Crystal; Space group; Case; lab value; Functional; Remark; Result
Ba2HfPbO6; P4/mmm; -; -; GGA-PBEsol; doubtful; hole mass (harmonic mean over directions) 1.121 m_e
anti-CdCl2-type Cs2O; -; biaxial ε∥ = -3.6%, (0001) plane; unstrained Cs2O (R-3m): smallest direct gap = 2.2 eV (powder, 4.2 K, optical absorption); PBE+D3(BJ); -; theoretical smallest direct gap 1.625 eV
cubic In4PN3; P-43m; -; -; PET-OMat-S (machine-learned potential); -; lowest optical phonon at the zone centre (negative if imaginary) 91.09 cm⁻¹
TiSiO4; Cmmm; -2% biaxial strain in the (001) plane; -; GGA-PBEsol; -; theoretical smallest direct gap 1.108 eV
trigonal TiGeC2; P3m1; -; -; GGA-PBEsol; -; hole mass (harmonic mean over directions) 1.284 m_e
orthorhombic Zr3HfCN3; Amm2; uniaxial strain ε = -2.4% along [001]; -; GGA-PBEsol; -; "density of states within about 0.2 eV of the Fermi level 0.259 states/eV per atom; energy relative to the unstrained cell 13.04 meV/atom; uniaxial stress, positive in tension -15.16 GPa"
cubic WMo7; Im-3m; -; -; GGA-PBEsol; -; volume 15.4 Å³/atom
ScTaO4; Cmmm; -; -; r²SCAN; doubtful: it includes the strain energy of another functional's geometry; formation energy -3.46 eV/atom